formula	space group	expt.	method	result
Sr₃Sc₄O₉	No. 146	-	r²SCANh	calculated least direct gap 4.92 eV; density 4.47 g/cm³; energy above competing phases 42 meV/atom
LiGe₂N₃	No. 36	band gap = 4.16 eV	HSE06	calculated least direct gap 4.30 eV
alpha-cesium orthomolybdate	No. 62	-	HSE06	calculated least direct gap 6.18 eV
RbLiZn₂O₃	No. 136	-	HSE06	calculated least direct gap 3.65 eV; calculated band gap with spin-orbit coupling 3.65 eV